First-principles data

A sheet of MoTe2 (two layers, turned 180°, Te over a hollow) was studied in HSE06@PBE, where its calculated energy gap equals 1.49 eV.

Within PBE+D3(BJ), an ultrathin sheet of SnS₂ (bilayer, 180° twist, S on top of S) is found to have an a of 3.661 Å, a ⟨d_NN⟩ of 2.583 Å, a thickness excluding van der Waals radii of 9.584 Å and an interlayer separation d (center to center) of 6.614 Å.

Within rev-vdW-DF2, HfTiGe₂ in Amm2 is found to have an electronic density of states near the Fermi level (within about 0.4 eV) of 0.527 states/eV per atom.

When WS2 (P63/mmc) is measured, the volume is 17.68 Å³/atom (diffraction). Within GFN1-xTB (tight binding), WS₂ in P6₃/mmc is found to have a volume of 17.1 Å³ per atom.